Simulation summary

r²SCANh run on Al8In24AsP31 (space group R3m) finished: atomic volume = 24.2 Å³ per atom
r²SCAN+rVV10 run on CdAlSbS (space group R3m) finished: atomic volume = 27.0 Å³ per atom
hybrid DFT (HSE06) run on TiSn2O6 (space group P-421m) finished: atomic volume = 11.4 Å³ per atom
DFT (r2SCAN) run on Mg2Si45B (space group R3), NSP calculation finished: atomic volume = 21.7 Å³ per atom
r²SCAN+U run on Ni4Li2Si4O13 (space group P-1) finished: atomic volume = 10.2 Å³ per atom
r²SCAN+rVV10 run on PrGaO3 (space group Pnma) finished: atomic volume = 11.6 Å³ per atom
DFT (r2SCAN) run on Sn3Zr5N (space group P63/mcm) finished: atomic volume = 19.9 Å³ per atom
r²SCAN+rVV10 run on CdYCsSe3 (space group Cmcm) finished: atomic volume = 31.1 Å³ per atom; vs experiment: volume 30.91 Å³/atom (153 K, diffraction)
r²SCAN+rVV10 run on ZnCd2Se2S (space group Cmc21) finished: atomic volume = 25.1 Å³ per atom
r²SCAN+rVV10 run on Ir2Sr3O7 (space group P2/c) finished: atomic volume = 13.1 Å³ per atom
DFT (r2SCAN) run on ThCuTlSe3 (space group Cmcm) finished: atomic volume = 27.8 Å³ per atom; vs experiment: volume 26.79 Å³/atom (100 K, diffraction)
DFT (r2SCAN) run on Mo2VIn18O36 (space group P1) finished: atomic volume = 12.3 Å³ per atom
DFT (r2SCAN) run on Mg16O17 (space group Pmmm), NSP calculation finished: atomic volume = 9.4 Å³ per atom
HSE06+D3 run on ordered AgInTe1.5S0.5 (space group C2) finished: atomic volume = 29.9 Å³ per atom
r²SCAN+rVV10 run on BaAl2Ge2 (space group Pnma) finished: atomic volume = 23.8 Å³ per atom; vs experiment: volume 23.98 Å³/atom (diffraction)
DFT (r2SCAN) run on Ca26KO27 (space group Fm-3m) finished: atomic volume = 13.9 Å³ per atom
hybrid DFT (HSE06) run on SnCu8S6 (space group Pmn21) finished: atomic volume = 17.7 Å³ per atom
rev-vdW-DF2 run on BiTe2 (space group C2/m) finished: atomic volume = 34.7 Å³ per atom
r²SCAN+rVV10 run on Hg4SiS6 (space group Cc) finished: atomic volume = 23.2 Å³ per atom; vs experiment: volume 22.96 Å³/atom (diffraction)
DFT (r2SCAN) run on Al3LaO6 (space group C2/c) finished: atomic volume = 13.1 Å³ per atom
DFT (r2SCAN) run on ordered Hf0.5Zr1.5N (space group Amm2) finished: atomic volume = 15.9 Å³ per atom
hybrid DFT (HSE06) run on CuRbO (space group I4/mmm) finished: atomic volume = 22.3 Å³ per atom; vs experiment: volume 22.04 Å³/atom (diffraction)
HSE06+D3 run on SnNaN (space group P63mc) finished: atomic volume = 16.4 Å³ per atom; vs experiment: volume 17.44 Å³/atom (220 K, diffraction)
hybrid DFT (HSE06) run on K3TlSe2O6 (space group P-3) finished: atomic volume = 20.0 Å³ per atom